Computed values

Li<sub>4</sub>O<sub>4</sub>Ti (space group No. 129) / hybrid DFT (HSE06) / net spin moment 0.0 μB/atom
O<sub>4</sub>PbTa (space group No. 2) / r²SCAN+rVV10 / theoretical density 9.42 g cm⁻³ / energy relative to the most stable decomposition products 47 meV/atom / cohesive energy 6.12 eV/atom
CaCs<sub>2</sub>O<sub>7</sub>Ta<sub>2</sub> (space group No. 139) / r²SCAN+rVV10 / V/N 16 Å³/atom
TiCl3 (space group P-1) / r²SCAN+rVV10 / theoretical density 2.75 g cm⁻³ / energy relative to the most stable decomposition products 84 meV/atom / cohesive energy 4.11 eV/atom [expt.: TiCl3 (hexagonal): density 2.64 g/cm³ (298 K); TiCl3 (phase not stated): cohesive energy 3.93 eV per atom (heats of formation)]
CaP<sub>2</sub>Se<sub>6</sub>V (space group No. 163) / r²SCAN+rVV10 / E<sub>f</sub> -0.8 eV/atom
BaO<sub>3</sub>Ti (space group No. 36) / DFT (r2SCAN) / theoretical bandgap energy 2.6 eV [expt.: BaO3Ti (tetragonal, P4mm): band gap 3.2 eV]
BF<sub>6</sub>Na (space group No. 12) / DFT (r2SCAN) / net spin moment 0.0 μB/atom
orthorhombic H<sub>2</sub>NNa / DFT (r2SCAN) / E<sub>f</sub> -0.4 eV/atom [expt.: formation enthalpy -123.8 kJ/mol (298.15 K)]
BaGa<sub>2</sub>SnTe<sub>6</sub> (space group No. 1) / hybrid DFT (HSE06) / theoretical lowest direct bandgap 1.56 eV
CuFe<sub>3</sub>O<sub>6</sub> (space group No. 148) / DFT (r2SCAN) / V/N 10 Å³/atom
LiBePO4 (space group I-4) / r²SCAN0 / E<sub>f</sub> -2.7 eV/atom
NaBeN (space group Pnma) / DFT (r2SCAN) / net spin moment 0.0 μB/atom
Cl<sub>5</sub>Re<sub>3</sub>Te<sub>2</sub> (space group No. 82) / r²SCAN+rVV10 / V/N 26 Å³/atom
Cs<sub>2</sub>(OH)<sub>2</sub>·H<sub>2</sub>O (space group No. 25) / r²SCAN+rVV10 / E<sub>f</sub> -1.4 eV/atom
Cr<sub>3</sub>O<sub>8</sub>Rb (space group No. 12) / r²SCAN+U / maximum magnetic moment on an individual atom 2.30 Bohr magnetons / net magnetization 0.00 T / energy by which FM order is favored over the best competing order -7 meV per magnetic atom
EuH<sub>3</sub>O<sub>3</sub> (space group No. 176), U: 5, valence: 3 / r²SCAN+U, with Eu³⁺ and U = 5 eV / highest filled 4f level in r2SCAN+U -3.6 eV / position of the lowest unoccupied 4f level (r2SCAN+U) 2.3 eV
pyrochroite H<sub>2</sub>MnO<sub>2</sub> (space group No. 164) / r²SCAN+rVV10 / theoretical density 3.41 g cm⁻³ / cohesive energy 4.18 eV/atom [expt.: density 3.25 g/cm³ (pyrochroite)]
Cl<sub>2</sub>NP (space group No. 33) / rev-vdW-DF2 / E<sub>f</sub> -0.6 eV/atom [expt.: P4N4Cl8 (phase not stated): formation enthalpy -259.2 kcal/mol (relative to white phosphorus)]
IO<sub>3</sub>Rb (space group No. 160) / hybrid DFT (HSE06) / theoretical lowest direct bandgap 3.78 eV [expt.: band gap 4.0 eV (powder)]
AsF<sub>8</sub>Mn (space group No. 2) / a learned potential, on a structure that the potential relaxed and DFT didn't / MLIP-relaxed volume (no DFT relaxation) 12.19 Å³/atom / MLIP formation energy (MLIP-relaxed structure, no DFT relaxation) -2.347 eV/atom / MLP-predicted formation energy with respect to competing phases for a structure relaxed by the MLP only, without DFT 59 meV/atom
As<sub>2</sub>UY (space group No. 166) / DFT (PBE) / E<sub>f</sub> -1.2 eV/atom
F<sub>4</sub>Mg<sub>2</sub>MnO (space group No. 58) / r²SCAN+U / V/N 11 Å³/atom
OsSiTa (space group No. 62) / DFT (r2SCAN) / E<sub>f</sub> -0.6 eV/atom
In2Te3 (space group Cc) / r²SCAN+rVV10 / net spin moment 0.0 μB/atom